r²SCAN run on La2Pd6Sb (R-3m) finished: average volume per atom = 20 Å^3/atom
HSEsol run on Ba2AsCl (R-3m) finished: average volume per atom = 35 Å^3/atom
r²SCAN run on Zr9Pt11 (I4/m) finished: average volume per atom = 19 Å^3/atom; vs lab value: volume 18.26 Å³/atom (diffraction)
r2SCAN+rVV10 run on Mg3SbN (Pm-3m) finished: average volume per atom = 16 Å^3/atom
HSE run on CdSnGeAsP (Pm) finished: average volume per atom = 24 Å^3/atom
r²SCAN run on ZrRu3B (Pm-3m) finished: average volume per atom = 14 Å^3/atom
r2SCAN+rVV10 run on CeS2Br2 (C2/m) finished: average volume per atom = 30 Å^3/atom
r²SCAN run on Sc2MgO (P6_3/mmc) finished: average volume per atom = 17 Å^3/atom
r²SCAN run on LaFe2Ge2 (I4/mmm) finished: average volume per atom = 18 Å^3/atom
r²SCAN run on La4Bi3Te (I4/mmm) finished: average volume per atom = 36 Å^3/atom
GGA-PBEsol run on AlZr4N3 (P6_3/mmc) finished: average volume per atom = 14 Å^3/atom
r²SCAN run on TlZnGaO4 (R3m) finished: average volume per atom = 12 Å^3/atom